With r²SCAN, we obtain for zinc-blende AlP (space group F$\bar{4}$3m) (-1.2% biaxial strain parallel to (001)) a calculated E$_g$ (direct) of 4.010 eV. When unstrained AlP (cubic, F-43m) is measured, the smallest direct gap is 3.6 eV (4.2 K, at Γ point). Calculations on Cu3Au-type PtCu$_3$ with LDA yield an electronic density of states near the Fermi level (within about 0.2 eV) of 0.464 states/eV per atom and a mean carrier speed at the Fermi energy of 5.152 10⁵ m/s. With r²SCAN, we obtain for B2 RuAl (space group Pm-3m) (-1.5% biaxial strain in the (111) plane) a volume of 13.0 A^3/atom. In experiments on unstrained RuAl (Pm-3m), the volume is 13.39 Å³/atom (diffraction). With PET-OMAD-S (machine-learned potential), we obtain for V$_2$MoB$_6$ (space group R$\bar{3}$m) a bulk modulus of 262 GPa.